Simulation summary

HSE06@PBE run on NaBiS2 (R-3m) finished: calculated direct band gap = 2.254 eV; vs expt.: NaBiS2 (alloy, Fm-3m): band gap 1.4 eV (nanostructure, optical absorption)
revPBE run on CdSbScS4 (#82) finished: calculated direct band gap = 1.423 eV
LDA run on ordered GaSe0.25S0.75, 2D sheet, in-plane uniaxial ε = +1.6%, ⊥ shortest lattice translation, other dimensions kept constant finished: calculated direct band gap = 2.312 eV
HSEsol run on CO2 (P6222) finished: calculated direct band gap = 8.555 eV